Simulation summary

CmCdO2 (space group P4/mmm) / DFT-PBEsol / volume per atom 14.7 Å³ per atom
Hg2Mg3STe4 (space group Cm) / DFT-r2SCAN / volume per atom 32.3 Å³ per atom
barium strontium tungsten oxide (BaSrW2O8) (space group I-4) / mBEEF / volume per atom 16.3 Å³ per atom
LaZn2GeC (space group Cmcm) / AM05 / volume per atom 17.1 Å³ per atom
layered perovskite Sr2RuO4 (space group I4/mmm) / DFT (LDA) / volume per atom 12.9 Å³ per atom [experiment: volume 13.63 Å³/atom (295 K, diffraction)]
Nb2Ru3Al (space group P4/mmm) / DFT-r2SCAN / volume per atom 15.0 Å³ per atom
calcium niobium bismuth oxide (CaNbBi2O8) (space group Cmmm) / r²SCAN+D3(BJ)-ATM / volume per atom 13.8 Å³ per atom
Zr4Mn intermetallic (space group I4/m) / DFT-r2SCAN / volume per atom 20.5 Å³ per atom
zirconium tantalum nitride (ZrTaN3) (space group Pnma) / PET-OMAD-S (machine-learned potential) / volume per atom 10.5 Å³ per atom
tantalum niobium carbide (TaNb3C5) (space group Cm) / PET-OMat-S (machine-learned potential) / volume per atom 12.2 Å³ per atom
AlTeBr (space group P-1) / rev-vdW-DF2 / volume per atom 32.3 Å³ per atom
C40 VGe2 (space group P6422) / PET-OMat-S (machine-learned potential) / volume per atom 14.9 Å³ per atom
Pb3Sn3Te2Se4 (space group Cm) / DFT-PBEsol / volume per atom 29.1 Å³ per atom
Mg2Pd2Ga3 intermetallic (space group C2/m) / r²SCAN+SOC / volume per atom 17.0 Å³ per atom
strontium nickel zinc germanide (SrNiZnGe2) (space group F222) / DFT-PBEsol / volume per atom 18.1 Å³ per atom
Ni2CuSn4 (space group R-3m) / DFT (LDA) / volume per atom 18.0 Å³ per atom